Simulation summary

double perovskite La2ZnPtO6
functional: r²SCAN
density ρ: 8.34 g/cc
ΔE vs. competing phases: -35 meV atom⁻¹
atomization energy per atom: 5.66 eV atom⁻¹

Al1 C1 N1 Si1 (P3m1)
functional: r²SCAN
density ρ: 3.16 g/cc
atomization energy per atom: 5.63 eV atom⁻¹

Al3 Co1 O6 (R3)
functional: r2SCAN+U
formation energy: -2.8 eV atom⁻¹

Heusler Rh2MnAl
functional: r²SCAN
formation energy: -0.8 eV atom⁻¹

cesium tin(IV) iodide double perovskite
functional: r2SCAN+rVV10
mean atomic volume: 44 Å3/atom
experiment: volume = 43.67 Å³/atom (293 K, diffraction)

Ag2 Hg1 Si1 Te4 (I-42m)
functional: r²SCAN
total magnetic moment per atom: 0.0 Bohr magnetons per atom

CsBaBi (Pnma)
functional: HSE06 with spin-orbit coupling
E_g,dir − E_g (HSE06+SOC): 0.00 eV
HSE06 band gap reduction due to spin-orbit coupling: 0.30 eV

B2 Be2 Ca1 F1 Na1 O6 (Cc)
functional: r²SCAN
formation energy: -2.9 eV atom⁻¹

HgPdSeO6 (P-31c)
functional: r2SCAN+rVV10
computed minimum vertical gap between the valence and conduction bands: 1.48 eV

indium titanate (In2TiO5) (Pnma)
functional: HSE06
computed energy gap: 3.7 eV

Ag1 Cu1 Ga2 Se4 (I-42m)
functional: HSE06
total magnetic moment per atom: 0.0 Bohr magnetons per atom

α-gallium oxide
functional: HSE06
formation energy: -1.9 eV atom⁻¹
experiment: Ga2O3 (monoclinic, C2/m): formation enthalpy = -1089.1 kJ/mol (298 K)